Computed values

Q: What does r2SCAN give for BaPtSn<sub>3</sub> (Pm-3m)?
A: The average volume per atom is 30.8 Å3/atom.

Task: estimate the r2SCAN result for AcBeSnH (P3m1).
Answer: average volume per atom 19.9 Å3/atom

Task: estimate the r2SCAN result for Li<sub>4</sub>MgN<sub>2</sub> (I4<sub>1</sub>/amd).
Answer: average volume per atom 11.0 Å3/atom

Task: estimate the r2SCAN result for Sm<sub>2</sub>O<sub>2</sub>Te (I4/mmm).
Answer: average volume per atom 20.5 Å3/atom
Experimentally, it has a volume of 20.23 Å³/atom (diffraction).

Task: estimate the r2SCAN result for Ga3Si5P2 (R3m).
Answer: average volume per atom 20.5 Å3/atom

Task: estimate the r2SCAN result for MgCuIn (P-62m).
Answer: average volume per atom 18.1 Å3/atom

Task: estimate the r2SCAN result for CaMgPt<sub>2</sub> (P4/mmm).
Answer: average volume per atom 18.1 Å3/atom

Task: estimate the r2SCAN result for CaMgGe (Pnma).
Answer: average volume per atom 23.1 Å3/atom

Q: What does r²SCAN+rVV10 give for Hg<sub>2</sub>BOF<sub>3</sub> (Cm)?
A: The average volume per atom is 15.2 Å3/atom.

Task: estimate the r2SCAN result for MgCdIn (P4mm).
Answer: average volume per atom 22.7 Å3/atom

Q: What does r2SCAN give for Sr<sub>6</sub>Y<sub>2</sub>NiPt (Amm2)?
A: The average volume per atom is 40.6 Å3/atom.

Task: estimate the PBE result for Ca<sub>4</sub>Cd<sub>2</sub>In<sub>2</sub>Te (I4/mmm).
Answer: average volume per atom 28.7 Å3/atom

Task: estimate the r2SCAN result for NaPtB (P2<sub>1</sub>3).
Answer: average volume per atom 16.0 Å3/atom

Q: What does r²SCAN+rVV10 give for cubic CsPbCl3 (Pm-3m)?
A: The average volume per atom is 35.6 Å3/atom.
Experimentally, CsPbCl3 (Pm-3m) has a volume of 35.22 Å³/atom (diffraction).

Q: What does r²SCAN+rVV10 give for CsInSbBr<sub>7</sub> (Cm)?
A: The average volume per atom is 36.1 Å3/atom.

Task: estimate the r2SCAN result for Na<sub>2</sub>AuBi (Cmcm).
Answer: average volume per atom 26.7 Å3/atom

Q: What does r2SCAN give for BaCrS<sub>2</sub> (P4/nmm)?
A: The average volume per atom is 24.4 Å3/atom.

Q: What does r2SCAN give for KN<sub>3</sub> (R-3m)?
A: The average volume per atom is 16.6 Å3/atom.
Experimentally, KN3 (I4/mcm) has a volume of 16.62 Å³/atom (diffraction).

Task: estimate the r2SCAN result for CeNiAl (P-62m).
Answer: average volume per atom 18.3 Å3/atom

Q: What does r2SCAN give for ordered Ta<sub>0.5</sub>Nb<sub>0.5</sub>H<sub>3</sub>As<sub>2</sub>O<sub>9</sub> (P1)?
A: The average volume per atom is 11.6 Å3/atom.

Q: What does r²SCAN+rVV10 give for shandite-type Ni3Pb2Se2 (R-3m)?
A: The average volume per atom is 18.5 Å3/atom.
In experiments on it, the volume is 18.59 Å³/atom (diffraction).

Q: What does r2SCAN give for NaSrSbF6 (P3)?
A: The average volume per atom is 13.9 Å3/atom.

Q: What does r2SCAN give for YRh<sub>2</sub>Zn<sub>3</sub> (Cmm2) (non-spin-polarized)?
A: The average volume per atom is 16.4 Å3/atom.

Q: What does r2SCAN give for NaLu<sub>2</sub>AuO<sub>4</sub> (P-3m1)?
A: The average volume per atom is 14.3 Å3/atom.